## Cu2InAlO4 (space group P-3m1)
DFT-PBE results
lattice parameter a: 3.103 Å
lattice constant c: 11.65 Å

## B2 Nb1 (space group #65)
PET-MAD-S 1.6 (machine-learned potential) results
mean atomic volume: 9 Å³ per atom

## Sn2Si3C5 (space group P3m1), P substituting for C (site 5 of 5), 1 in 15
DFT-PBE results
calculated largest energy gap near the Fermi level: 0.913 eV
calculated HOMO-LUMO energy gap ΔE<sub>HL</sub>: 0.000 eV

## As2 In3 N1 (space group #119), (100) facet, film thickness 8.1 Å
DFT-PBE results
remark: doubtful: it includes the strain energy of another functional's geometry
surface energy γ: 0.5 J/m²

## K2 O3 Te1 (space group #147)
SCAN results
orientationally averaged effective hole mass (harmonic average): 2.172 mₑ

## A7 Sb, (0001) facet, film thickness 7.4 Å
DFT (LDA) results
remark: doubtful
E<sub>vac</sub> − E<sub>F</sub>: 4.5 eV
observed: Sb (rhombohedral, R-3m): work function = 4.6 eV

## Hf1 O4 Sn1 (space group #65), V<sub>Hf</sub><sup>0</sup>, 24-atom supercell
DFT-PBEsol results
average outward displacement of the defect's nearest neighbors: 0.145 Å
largest host-atom relaxation distance: 0.169 Å

## fcc Au, (111) facet, film thickness 7.1 Å
PBEsol+D3(BJ) results
E<sub>vac</sub> − E<sub>F</sub>: 5.3 eV
observed: work function = 5.31 eV (fcc, (111) face)

## S3 Se3 Ti2 Zr1 (space group #156), As<sub>Se</sub> (site 1 of 3), 8.33% As-doped
rev-vdW-DF2 results
lattice parameter a: 3.534 Å
lattice constant c: 17.56 Å
mean dopant-site bond length (CN = 3): 2.615 Å
per-atom volume change ΔV/V<sub>0</sub>: -1.014 %

## wurtzite AlP (space group #186), Sn<sub>Al</sub>, 1 of 18 replaced
SevenNet-0 (machine-learned potential) results
energy of substitution: 1.2 eV

## Bi1 Sb1 Te3 (space group #12), two-dimensional structure, 2L
DFT (LDA) results
E<sub>vac</sub> − E<sub>VBM</sub>: 4.9 eV

## Co8 Mo2 Nb1 Ta1 (space group #156), Cr<sub>Mo</sub> (next to 12 Co, 3 Mo and 1 Ta), 1 of 6 replaced
DFT-PBEsol results
energy of substitution: 0.6 eV

## As1 Ga3 Sb2 (space group #44), Sb<sub>i</sub><sup>0</sup>, 30-atom supercell
DFT-r2SCAN results
largest host-atom relaxation distance: 1.304 Å

## ordered Sc<sub>0.5</sub>Al<sub>0.5</sub>N (space group #123), (110) facet, film thickness 12.9 Å
DFT-PBEsol results
E<sub>vac</sub> − E<sub>VBM</sub>: 3.7 eV

## Al3 Hf1 (space group #12)
optB88-vdW results
DOS near E<sub>F</sub> (about ±0.4 eV): 0.270 states/eV per atom

## ZrNbCN (space group R3m), neutral Zr vacancy, 28-atom cell, from the pure elements
PET-OMat-S (machine-learned potential) results
energy of formation: 4.2 eV

## Ni1 Si1 (space group #59), (001) facet, film thickness 18.7 Å
DFT-PBEsol results
E<sub>vac</sub> − E<sub>F</sub>: 4.6 eV
observed: Ni1 Si1 (Pnma): work function = 4.82 eV

## ordered W<sub>0.5</sub>Mo<sub>0.5</sub>Te<sub>2</sub>, Sb<sub>Mo</sub> in a sheet, 1 of 6 replaced
DFT-PBE results
energy of substitution: 2.5 eV

## wurtzite InSb
SevenNet-l3i5 (machine-learned potential) results
mean atomic volume: 37 Å³ per atom
observed: InSb (F-43m): volume = 33.85 Å³/atom (diffraction)

## Ge1 Pt6 Si2 (space group #174)
BLYP results
remark: doubtful: it includes the strain energy of another functional's geometry
formation energy from the elements: -0.3 eV per atom

## Se1 Te1 V1 (space group #164), two-dimensional structure, 3L
DFT-r2SCAN results
remark: doubtful: it includes the strain energy of another functional's geometry
cleavage energy E<sub>cl</sub>: 0.1 J/m²

## ordered In<sub>0.8</sub>Ga<sub>0.2</sub>Sb (space group #160), (11-20) facet, film thickness 4.6 Å
DFT-r2SCAN results
remark: doubtful: it includes the strain energy of another functional's geometry
surface energy γ: 0.4 J/m²

## Ce1 O8 Zr3 (space group #221)
DFT-r2SCAN results
remark: doubtful
electron band mass: 7.85 mₑ

## Au3 S2 Ta1 Te2 (space group #35), Bi<sub>Te</sub>, (010) biaxial strain ε<sub>∥</sub> = -0.8% (ordered-cell indexing), 25% Bi
DFT-PBEsol results
calculated largest energy gap near the Fermi level: 0.779 eV
calculated HOMO-LUMO energy gap ΔE<sub>HL</sub>: 0.000 eV

## Mo1 O9 Re2 (space group #164)
r²SCAN+rVV10 results
calculated band gap E<sub>g</sub>: 0.0 eV

## L12 PdCu<sub>3</sub> (space group #221)
DFT-PBEsol results
lattice parameter a: 3.650 Å
crystal density: 10.15 g cm⁻³
mean nearest-neighbor separation: 2.581 Å
closest atom–atom distance: 2.581 Å
observed: a = 3.65 Å (L1_2)

## Co2 Rh1 (space group #164), (10-10) facet, film thickness 8.9 Å
DFT-PBEsol results
DOS near E<sub>F</sub> (about ±0.2 eV): 1.240 states/eV per atom
spin polarisation in the vicinity of the Fermi level: -27.28 %
maximum local spin moment: 1.882 μ_B

## vacancy-ordered double perovskite Cs<sub>2</sub>SnCl<sub>6</sub> (space group #225)
DFT-PBEsol results
direction-averaged optical dielectric constant: 2.977
zero-frequency electronic refractive index (directional average): 1.725
optical anisotropy Δn (n<sub>e</sub> − n<sub>o</sub>): 0.000
observed: refractive index = 1.672 (powder, at 589 nm, grain immersion in white light)

## Ag1 Ga1 S1 Se1 (space group #24)
DFT (LDA) results
calculated band gap E<sub>g</sub>: 0.6 eV
observed: Ag1 Ga1 S1 Se1 (alloy, I-42d): band gap = 2.33 eV (nanostructure, UV-vis absorption edge extrapolation)

## Au1 Bi1 Te4 (space group #10)
DFT-PBE results
remark: doubtful: it includes the strain energy of another functional's geometry
formation energy from the elements: 0.0 eV per atom

## La1 N2 Y1 (space group #123)
HSEsol results
remark: doubtful: it includes the strain energy of another functional's geometry
ΔH<sub>mix</sub> relative to LaN (Fm-3m) and YN (Fm-3m): 96.34 meV/atom

## Al2 Cl3 Ga2 P3, slab model of the (100) surface, ~10 Å thick, indexed on the ordered crystal's axes, outermost P replaced by As
DFT (LDA) results
E<sub>vac</sub> − E<sub>VBM</sub>: 5.5 eV